Computed values

| Crystal | Space group | Case | Method | Remark | Result | observed |
|---|---|---|---|---|---|---|
| rhombohedral BaCu(11-20) surface | #166 | 4.4 Å slab | rev-vdW-DF2 | - | work function 2.6 eV | BaCu (P63/mmc): work function 2.5 eV |
| triclinic GaAl2N2P | #1 | neutral vacant Al site (site 2 of 4), relative to the pure elements, supercell of 24 atoms | DFT (r2SCAN) | - | defect formation energy 3.7 eV | - |
| trigonal TlCrVI6 | #149 | - | DFT (r2SCAN) | - | mean electron mass 1.19 electron masses | - |
| rock-salt RaO(110) surface | - | 4.0 Å slab | SCAN+rVV10 | - | ionization potential 3.1 eV | - |
| monoclinic Y3Zn2Al7 | #12 | Y-site Ti (16-fold site), substitution level 1/9 | DFT (r2SCAN) | - | density of states within about 0.4 eV of the Fermi level 0.379 states/eV per atom | - |
| SrInP | - | (100) film, about 7 Å thick (on the ordered crystal's own axes) | hybrid DFT (HSE06) | - | work function 3.7 eV | - |
| monoclinic Ta2CrS5Se | #8 | 2D slab, 2 ML | DFT (r2SCAN) | doubtful | work function 5.8 eV | - |
| trigonal MgZn2Se2Te | #156 | Se-site Bi (site 4 of 4), substitution level 1/12 | r2SCAN+D3(BJ)-ATM | doubtful: the moment doesn't fit the electron count, so bands are partly filled on this k-mesh | net spin moment of the cell 0.741 μB; largest spin moment on one atom 0.170 μB | - |
| RhCo3 | P63/mmc | (0001) surface, 4.1 Å film | HSE03 | doubtful: the cells may be in different spin or electronic states, so their differences needn't come from the stated change | net moment 1.8 μB per atom | - |
| orthorhombic Ba2SiO4 | - | Si-site Bi, substitution level 1/4 | r2SCAN-L | doubtful: it includes the strain energy of another functional's geometry | substitution energy 8.0 eV | - |
| cubic MgHfNi4 | #216 | neutral vacant Hf site, relative to the pure elements, supercell of 24 atoms | mBEEF | doubtful: it includes the strain energy of another functional's geometry | defect formation energy 3.0 eV | - |
| SrMoNiP2 | I-4m2 | neutral P vacancy, 25-atom cell, from the pure elements | hybrid DFT (HSE06) | doubtful: it includes the strain energy of another functional's geometry | defect formation energy 4.2 eV | - |